Computed values

When In₂GaAlN₄ in Fmm2 is calculated with PET-OMat-S+D3(BJ) (machine-learned potential), the volume is 13.2 Å³/atom. When MgZn₂O₃ in P6₃mc is calculated with rigid-ion Morse (force field), the volume is 11.8 Å³/atom. We ran PET-OMat-S (machine-learned potential) on La₂Au₄CdGe in R3̄m (+0.8% equibiaxial strain in (101̄0)) and found that its volume is 23.7 Å³/atom. When 39R-SiC in R3m (-3% biaxial strain in the (11-20) plane) is calculated with PBEsol, the volume is 9.8 Å³/atom. Experimentally, unstrained SiC (P3m1) has a volume of 10.34 Å³/atom (diffraction). We ran MACE-MPA-0 (machine-learned potential) on PrMnCo in Ima2 (remark: doubtful: it relaxed to a cell whose proportions differ from the given one's by over 8%) and found that its volume is 17.7 Å³/atom. When NaSc₂AuO₄ in C2/m (uniaxial strain ε = -1.6% along [100]) is calculated with PBE, the volume is 14.3 Å³/atom. We ran MACE-MPA-0 (machine-learned potential) on double perovskite LiBa₂ReO₆ and found that its volume is 14.0 Å³/atom. When CO₂ in P6₂22 is calculated with SevenNet-0 (machine-learned potential), the volume is 8.3 Å³/atom. When CO2 (Pa-3) is measured, the volume is 14.82 Å³/atom (150 K, diffraction). When In₂O₃ in R3m is calculated with PBE, the volume is 14.0 Å³/atom. Experimentally, In2O3 (R-3c) has a volume of 12.61 Å³/atom (diffraction). When ScBiAl₂O₆ in I4̄2m is calculated with SevenNet-0 (machine-learned potential), the volume is 10.3 Å³/atom. When CuPt-ordered InGaAs₂ in R3m is calculated with WC, the volume is 26.0 Å³/atom. We ran PET-OMat-S (machine-learned potential) on RuPtNi₆ in Pmm2 and found that its volume is 11.9 Å³/atom. We ran PBEsol on LiCoO₂ in P6₃mc and found that its volume is 8.0 Å³/atom. As measured, LiCoO2 (R-3m) has a volume of 8.06 Å³/atom (diffraction). We ran PET-OMAD-S (machine-learned potential) on GaAlP₂ in P3m1 and found that its volume is 20.3 Å³/atom. We ran MACE-MPA-0 (machine-learned potential) on YSc₄InN₆ in Amm2 and found that its volume is 14.3 Å³/atom. We ran r2SCAN on InB₂N₂P in P3m1 and found that its volume is 11.1 Å³/atom. When ZrNb₂N₃ in Immm is calculated with MACE-MPA-0 (machine-learned potential), the volume is 11.5 Å³/atom. We ran AM05 on In₅GaAs₆ in Cm (+3.6% equibiaxial strain in (001)) and found that its volume is 29.2 Å³/atom. We ran LDA on spinel Mg₂SiO₄ (uniaxial strain ε = -1.6% along [110]) and found that its volume is 9.1 Å³/atom. Measurements on unstrained Mg2SiO4 (Fd-3m) find a volume of 9.36 Å³/atom (diffraction). When BaNaZn2Ge2 in P-6m2 is calculated with MACE-MPA-0 (machine-learned potential) (remark: doubtful: it relaxed to a cell whose proportions differ from the given one's by over 8%), the volume is 23.3 Å³/atom. We ran r2SCAN on LuGe₂ in Cmmm and found that its volume is 20.0 Å³/atom. We ran PBEsol on TaRuCo2 in P4/mmm and found that its volume is 12.5 Å³/atom. When CdZnS₂ in P4̄m2 (-1% equibiaxial strain in (110)) is calculated with Stillinger-Weber (force field), the volume is 21.9 Å³/atom. When Ti in Fm3̄m is calculated with MACE-MPA-0 (machine-learned potential), the volume is 17.4 Å³/atom. Experimentally, Ti (P63/mmc) has a volume of 17.66 Å³/atom (diffraction). When GaAl3N4 in P-43m (at 16 GPa) is calculated with CHGNet 0.3.0 (machine-learned potential), the volume is 10.1 Å³/atom. We ran PBEsol on Cu6Ir3Pt in P-6m2 and found that its volume is 12.9 Å³/atom. When AuAsF₄ in Cmmm is calculated with PET-MAD-S 1.6+D3(BJ) (machine-learned potential), the volume is 16.1 Å³/atom. We ran SevenNet-0 (machine-learned potential) on W₂GeSi₃ in Cmmm and found that its volume is 14.2 Å³/atom. When Sr₂TiMnO₆ in P4/mmm (uniaxial strain ε = +1% along [100]) is calculated with LDA (remark: not the ground state), the volume is 11.1 Å³/atom. When La3Pt in P63/mmc is calculated with PET-OMat-S (machine-learned potential), the volume is 29.3 Å³/atom. When MgSnO₂ in P3m1 is calculated with vdW-DF-cx, the volume is 15.7 Å³/atom. When ZrTiS₄ in P3̄m1 is calculated with PBE+D3(BJ), the volume is 20.0 Å³/atom.